DFT results

| compound | symmetry | method | volume [Å³/atom] | expt. |
|---|---|---|---|---|
| SnGeS4 | I-4 | r2SCAN+rVV10 | 25.3 | - |
| BN | Fmm2 | r2SCAN+D4 | 9.0 | BN (F-43m): volume = 5.91 Å³/atom (diffraction) |
| hcp Hf | #194 | r2SCAN | 22.4 | volume = 22.35 Å³/atom (diffraction) |
| Ba24RhSn7O40 | I-4 | r2SCANh | 18.9 | - |
| CdCu₂GeSe₃S | #8 | r2SCAN | 22.2 | - |
| La₂SbO | #129 | r2SCAN | 26.0 | - |
| Ti₇ZrMg₁₆O₃₂ | #5 | r2SCANh | 10.8 | - |
| Ga₄Cu₃LaO₁₂ | #204 | r2SCAN | 9.9 | - |
| Zn₂BaO₃ | #71 | r2SCAN+rVV10 | 13.1 | - |
| CdMg₃O₄ | #31 | r2SCAN | 12.8 | - |
| GaCuOS | #14 | r2SCAN | 16.8 | - |
| Al₆Co₅Li | #164 | r2SCAN | 11.5 | - |
| CdRbBr₃ | #62 | r2SCAN | 32.0 | - |
| Sc₂CdO₄ | #227 | r2SCAN+rVV10 | 12.9 | - |
| YRh3 | P63/mmc | r2SCAN | 17.1 | - |
| WCr₃Al₂₄Ca₁₆O₆₄ | #82 | r2SCAN | 14.9 | - |